DFT results

With DFT (r2SCAN), we obtain for Cu₃PdBa₂Sb₄ (space group P4̄m2, #115) an average volume per atom of 23.9 Å³ per atom.

With DFT (r2SCAN), we obtain for Ga₈PtSc₂ (space group P4/mmm, #123) an average volume per atom of 17.1 Å³ per atom.

Calculations on CrNaP₂S₇ (space group C2, #5) with DFT (r2SCAN) yield an average volume per atom of 23.7 Å³ per atom.

Calculations on SnO₂ (tin dioxide) (space group Pnma, #62) with DFT (r2SCAN) yield an average volume per atom of 13.7 Å³ per atom. In the lab, SnO2 (P42/mnm) shows a volume of 11.92 Å³/atom (diffraction).

Calculations on EuAsO₂Cl (space group P2₁/m, #11) with DFT (r2SCAN) yield an average volume per atom of 19.7 Å³ per atom.

With DFT (r2SCAN), we obtain for BaNiCuZn (space group R3m) an average volume per atom of 21.4 Å³ per atom.

With DFT (r2SCAN), we obtain for NiMgLa (space group Pmma, #51) an average volume per atom of 22.6 Å³ per atom.

With r2SCAN+rVV10, we obtain for Ba6AsP2Cl3 (space group C2/m) an average volume per atom of 35.1 Å³ per atom.

With DFT (r2SCAN), we obtain for Sn₄PtRuCa₂ (space group Amm2, #38) an average volume per atom of 22.5 Å³ per atom.

Calculations on Al₂Fe₃B₂ (space group Cmmm, #65) with DFT (r2SCAN) yield an average volume per atom of 10.0 Å³ per atom.

Calculations on TaK₃Po₃Se (space group R3m, #160) with r2SCAN+rVV10 yield an average volume per atom of 38.3 Å³ per atom.

Calculations on Ta2FeIr9 (space group P4/mmm) with DFT (r2SCAN) yield an average volume per atom of 14.5 Å³ per atom.

Calculations on GaRuCrHf (space group F4̄3m, #216) with DFT (r2SCAN) yield an average volume per atom of 15.3 Å³ per atom.

Calculations on CaCdI4 (space group C2/m) with r2SCAN+rVV10 yield an average volume per atom of 38.1 Å³ per atom.

With DFT (r2SCAN), we obtain for ZnTa (space group Cmme, #67) an average volume per atom of 16.1 Å³ per atom.

With r2SCAN+rVV10, we obtain for Cu5Ge2Te7 (space group C2) an average volume per atom of 26.0 Å³ per atom.

With DFT (r2SCAN), we obtain for UYS₃ (space group Pnma, #62) an average volume per atom of 22.3 Å³ per atom.

With DFT (r2SCAN), we obtain for L12 Ni₃Cr an average volume per atom of 11.0 Å³ per atom.

Calculations on PuCs₂I₅Cl (space group I4mm, #107) with r2SCAN+rVV10 yield an average volume per atom of 43.6 Å³ per atom.

Calculations on ZrMnTlS₃ (space group Cmcm, #63) with DFT (r2SCAN) yield an average volume per atom of 22.4 Å³ per atom.

With r2SCAN+U+rVV10, we obtain for Cu₂NaTeCl₈ (space group P1̄, #2) an average volume per atom of 24.3 Å³ per atom.

Calculations on Hf3Zr3CoAl2 (space group P-62m) with DFT (r2SCAN) yield an average volume per atom of 19.8 Å³ per atom.

Calculations on TaAl₃LaSr₃O₁₂ (space group Amm2, #38) with DFT (r2SCAN) yield an average volume per atom of 11.5 Å³ per atom.

Calculations on KNaPaF6 (space group P-3) with DFT (r2SCAN) yield an average volume per atom of 14.7 Å³ per atom.

With DFT (r2SCAN), we obtain for Ca3Ga2Si3 (space group Cmcm) an average volume per atom of 22.1 Å³ per atom.

With DFT (r2SCAN), we obtain for Zn₆PdRh (space group Fmmm, #69) an average volume per atom of 13.9 Å³ per atom.

With r2SCAN+rVV10, we obtain for KPbBr₃ (potassium lead tribromide) (space group R3c, #161) an average volume per atom of 37.3 Å³ per atom.

With DFT (r2SCAN), we obtain for GaNi₅Sc₁₂ (space group Immm, #71) an average volume per atom of 19.2 Å³ per atom.

With r2SCAN+rVV10, we obtain for YI₂F (space group Immm, #71) an average volume per atom of 33.8 Å³ per atom.

Calculations on Y8NSe3S3 (space group R-3m) with DFT (r2SCAN) yield an average volume per atom of 23.0 Å³ per atom.

With DFT (r2SCAN), we obtain for Al₄AgBa₃ (space group Pmmn, #59) an average volume per atom of 32.0 Å³ per atom.

With r2SCAN+rVV10, we obtain for La3Se2S (space group P-3m1) an average volume per atom of 27.1 Å³ per atom.